Computed values

| Compound | Space group | Case | Theory | V/N [Å³/atom] | experiment |
|---|---|---|---|---|---|
| ZrO₂ | #60 | - | SevenNet-l3i5 (machine-learned potential) | 13 | ZrO2 (P21/c): volume 11.70 Å³/atom (diffraction) |
| ZnSnO₃ | #12 | - | PET-MAD-S 1.6 (machine-learned potential) | 12 | - |
| Ba₄Cu₂O₃S₃ | #8 | - | r2SCAN+D4 | 22 | - |
| CsVAs₂Te₇ | #5 | - | DFT (PBE) | 43 | - |
| MoCSi | #107 | +0.8% (001) biaxial strain | DFT (PBEsol) | 12 | - |
| In2Ga3As5 | I-4m2 | - | DFT (PBEsol) | 25 | - |
| AlGe2TaO6 | Fm-3m | at 4 GPa | PET-MAD-S 1.6 (machine-learned potential) | 11 | - |
| SnMgO2 | P4mm | at 4 GPa | PBE+D3(BJ) | 15 | - |
| Cd5S2Se2Te | I-4m2 | - | DFT (PBE) | 29 | - |
| TaVCN | #25 | uniaxial [100] strain of +1.5% | r2SCAN meta-GGA | 10 | - |
| fluorite-type NiSi₂ | - | uniaxial [111] strain of -2% | DFT-LDA | 13 | unstrained NiSi2 (Fm-3m): volume 13.17 Å³/atom (diffraction) |
| HfRh₃ | #221 | at 8 GPa | RPBE | 15 | HfRh3 (Pm-3m) at ambient pressure: volume 14.96 Å³/atom (diffraction) |